First-principles data

Q: What does DFT-LDA give for MgNi [P4/mmm] (remark: without LO-TO splitting)?
A: The ω_max(Γ) is 302 cm-1.

Q: What does DFT (PBEsol) give for φ-AgIn2 [I4/mcm]?
A: The c-axis resistivity–mean free path product is 10.18 10⁻¹⁶ Ω m².

Experiment gives unstrained GaS (P63/mmc) a smallest direct gap of 3.05 eV.
Q: What does HSE06+D3(BJ) give for beta-GaS [P63/mmc] (-0.75% uniaxial strain along [0001])?
A: The computed Eg (direct) is 2.707 eV.

Task: estimate the DFT-LDA result for ordered In₀.₅Ga₀.₂₅Al₀.₂₅P [No. 156] (remark: doubtful: it includes the strain energy of another functional's geometry).
Answer: formation energy from the elements -0.33 eV atom⁻¹